DFT results

HSEsol gives MgBe2Se3 (010) (Cc, monoclinic) (17.3 Å thick) a theoretical band gap Eg of 3.50 eV.

PBEsol+DMFT predicts that LaMoN2 (P4/mmm) has a theoretical band gap Eg of 0.00 eV.

HSE06 hybrid DFT gives AgCuHgSiS4 (100) (I-4, tetragonal) (11.0 Å thick) a theoretical band gap Eg of 0.00 eV.

HSE06 hybrid DFT predicts that Ti2VMoC4 (11-20) (R3m, rhombohedral) (6.0 Å thick) has a theoretical band gap Eg of 0.00 eV.

r2SCAN meta-GGA predicts that BaAuIn2Ge (Fmm2, orthorhombic) has a theoretical band gap Eg of 0.00 eV.

HSE06 hybrid DFT gives Hf6Si2P (10-10) (P-62m, hexagonal) (18.6 Å thick) a theoretical band gap Eg of 0.00 eV.

DFT (PBEsol) gives NaAuI3 (100) (C2/m, monoclinic) (11.0 Å thick) a theoretical band gap Eg of 0.53 eV.

mTASK predicts that Zr2Pd2AlSb (110) (I-42d, tetragonal) (6.6 Å thick) has a theoretical band gap Eg of 0.00 eV.

TPSSh predicts that In2AlPSbAs (Pm, monoclinic) has a theoretical band gap Eg of 0.59 eV.

WC predicts that Zn5SSe3Te (R3m, rhombohedral) has a theoretical band gap Eg of 0.19 eV.

rev-vdW-DF2 gives ZrIr2Zn (110) (Fm-3m, cubic) (6.6 Å thick) a theoretical band gap Eg of 0.00 eV.

DFT-LDA gives Zr3ZnO (Cmcm) a theoretical band gap Eg of 0.00 eV.

HSE03 gives Ti2Au (001) (I4/mmm, tetragonal) (11.1 Å thick) a theoretical band gap Eg of 0.00 eV.

DFT (PBEsol) predicts that TiTa2Mo (010) (Immm, orthorhombic) (4.6 Å thick) has a theoretical band gap Eg of 0.00 eV.

HSE06 hybrid DFT gives a (001) slab of TaNb2 (t ≈ 10 Å, outermost Nb atoms replaced with Hf) a theoretical band gap Eg of 0.00 eV.

r2SCAN meta-GGA gives SmPtSi (I41md) a theoretical band gap Eg of 0.00 eV.

HSE06 hybrid DFT gives the (010) surface of Cu2CdGeSeTe3 (Cm) (12.8 Å film) a theoretical band gap Eg of 1.18 eV.

HSE06 hybrid DFT predicts that RbO8 (C2/m, monoclinic) has a theoretical band gap Eg of 0.00 eV.

MGGAC gives the (11-20) surface of CeTi2O6 (P-31m) (7.6 Å film) a theoretical band gap Eg of 1.92 eV. When bulk CeTi2O6 (C2/m) is measured, the band gap is 2.7 eV.

HSE06 hybrid DFT predicts that Li4Sr2AsPH2 (Amm2, orthorhombic) has a theoretical band gap Eg of 2.01 eV.

HSE06 hybrid DFT predicts that FeTaNbO6 (Cm, monoclinic) has a theoretical band gap Eg of 3.21 eV.

HSE12s gives CoTe2 (110) (C2/m, monoclinic) (10.0 Å thick) a theoretical band gap Eg of 0.00 eV. Experiment gives bulk CoTe2 (Pnnm) a band gap of 0 eV (a metal, no gap).

GW (G₀W₀@PBEsol) predicts that InGaSb2 (110) (Pmc21, orthorhombic) (3.9 Å thick) has a theoretical band gap Eg of 2.16 eV. Experiment gives bulk Ga0.5In0.5Sb (alloy, F-43m) a band gap of 0.34 eV.

HSE12 predicts that a two-dimensional structure of HBiSe2O6 (Cmc21, orthorhombic) (layer count 2) has a theoretical band gap Eg of 4.61 eV.

r2SCAN+D3(BJ) gives a sheet of CaMgP2Se6 (R3) (1 layer) a theoretical band gap Eg of 2.52 eV.

DFT (PBEsol) gives Ba2MnN4 (Fmmm) a theoretical band gap Eg of 0.00 eV.

HISS predicts that FeWO4Cl (P4/nmm, tetragonal) (remark: not the ground state; doubtful: the k-points may have missed a band edge, or a crossing of bands) has a theoretical band gap Eg of 4.15 eV.

DFT-LDA gives RhPtGe (110) (F-43m, cubic) (8.1 Å thick) a theoretical band gap Eg of 0.00 eV.

r2SCAN meta-GGA gives LaPt2Ge (100) (Cmcm, orthorhombic) (10.2 Å thick) a theoretical band gap Eg of 0.00 eV.

HSE12s predicts that the (10-10) surface of Hf3RhCo2Al3 (P-62m) (5.9 Å film) has a theoretical band gap Eg of 0.00 eV.

HISS+SOC predicts that the (100) surface of Ti2Pt2Pd (P4/mbm) (3.6 Å film) has a theoretical band gap Eg of 0.00 eV.

HISS+SOC gives LaPtInGa2 (P4/nmm) a theoretical band gap Eg of 0.00 eV.